According to PET-OMAD-S (machine-learned potential), trigonal ordered Hf₀.₅Zr₀.₅N in P3m1, trigonal has a transverse speed of sound in a polycrystal of 3.724 km/s and an elastic Debye temperature of 544.1 K.
According to PBE, WZ gallium arsenide (+2% biaxial strain in the (10-10) plane) (remark: without LO-TO splitting) has a highest zone-center phonon of 251 cm⁻¹. As measured, GaAs (P63mc) has a highest zone-centre phonon of 267 cm⁻¹ (nanostructure, Raman scattering at room temperature).
According to PET-OMAD-S (machine-learned potential), trigonal InGaBN₃ in P3m1, trigonal (remark: without LO-TO splitting) has a highest zone-center phonon of 1114 cm⁻¹.
According to PET-OMAD-S+D3(BJ) (machine-learned potential), trigonal ordered AlP₀.₅Sb₀.₅ in P3m1, trigonal (-1.5% uniaxial strain along [11-20]) has an energy relative to the unstrained cell of 1.354 meV/atom and a uniaxial stress, positive in tension of -1.197 GPa.
According to PET-OMAD-S (machine-learned potential), orthorhombic Pb₂Si in Imm2, orthorhombic has a volume of 33.2 Å³ per atom.
At the PBEsol level, In2AlP3 in P3m1 shows a bulk modulus of 72 GPa.
At the PBEsol level, monoclinic In₅AlN₆ in Cm, monoclinic (at 2.5 GPa) shows a volume of 14.3 Å³ per atom.
According to rev-vdW-DF2, Ge2SbAlTe5 in P3m1 (+1% biaxial strain in the (0001) plane) has an energy relative to the unstrained cell of 1.348 meV/atom and a mean in-plane stress, positive in tension of 0.730 GPa.
At the PBE level, monoclinic Ca₂HfTeO₆ in C2/m, monoclinic shows a volume of 13.8 Å³ per atom.
According to PW91, monoclinic HfV₃O₈ in Pm, monoclinic has a magnetic moment of 0.25 μB per atom.
According to r2SCAN, cubic ZrOSe in P2₁3, cubic has a volume of 16.6 Å³ per atom.
According to rev-vdW-DF2, GaN in P-6m2 has an elastic constant C33 of 26.33 GPa and an elastic constant C44 of 15.37 GPa.
According to PBEsol, hexagonal Ti₃V₂Si₃ in P6₃/mcm, hexagonal (-3% biaxial strain in the (10-10) plane) has a density of states within about 0.4 eV of the Fermi level of 0.634 states/eV per atom, an energy relative to the unstrained cell of 28.39 meV/atom and a mean in-plane stress, positive in tension of -11.40 GPa.
According to PBE, orthorhombic ZrSnO₄ in Cmmm, orthorhombic (on the lattice of GeSnO4) has a calculated smallest direct gap of 2.949 eV.
According to PBEsol, cubic Ba₂ZrTiO₆ in Fm3̄m, cubic (at 5 GPa) has a mean electronic relative permittivity of 5.725, a long-wavelength refractive index (mean over directions) of 2.393 and a birefringence (extraordinary less ordinary index) of 0.000.
At the PBEsol level, wurtzite ZnS in P63mc (+2.4% uniaxial strain along [11-20], other dimensions held) shows a lowest optical phonon at the zone centre (negative if imaginary) of 68.31 cm⁻¹.